tetragonal CsSn2Cl5 (I4/mcm) | r²SCAN+rVV10 | ΔE_f -1.55 eV atom⁻¹
tetragonal FePtAu (P4mm) | r2SCAN meta-GGA | mean atomic volume 15.1 A^3/atom
cubic GdRu6SnC2 (Fm-3m) | r2SCAN meta-GGA | maximum local magnetic moment 7.01 μ_B | magnetisation μ_0M 0.59 T | absolute spin polarisation at the Fermi level 5 % | energy of the lowest non-ferromagnetic order relative to the ferromagnetic state 4 meV per magnetic atom
LiMgZrRh (F-43m) | r2SCAN meta-GGA | mean atomic volume 16.8 A^3/atom
orthorhombic chromium arsenide | DFT (PBE) | mean atomic volume 15.5 A^3/atom [experiment: volume 15.57 Å³/atom (diffraction)]
trigonal MnFeGaGe2 (P3m1) | r2SCAN meta-GGA | density 7.12 g/cm³ | E_coh 3.71 eV atom⁻¹ | density of states at the Fermi level 0.292 per eV per atom
hexagonal CsBaCrF6 (P63mc) | r²SCAN+U (remark: the magnetic order is undecided) | magnetic moment 0.33 μB per atom
BaSr3O4 (Pm-3m) | r2SCAN meta-GGA | magnetic moment 0.00 μB per atom
triclinic Mn3(TeO3)4 (P-1) | r²SCAN+U | calculated min. direct gap 1.02 eV
RhBeAl (Pnma) | r2SCAN meta-GGA | magnetic moment 0.00 μB per atom
tetragonal Ba2Ti2Ta3O9 (P4/mmm) | r2SCAN meta-GGA (remark: the magnetic order is undecided) | magnetic moment 0.02 μB per atom
triclinic Li2CaZn5Fe2O10 (P1) | r2SCAN meta-GGA | mean atomic volume 11.9 A^3/atom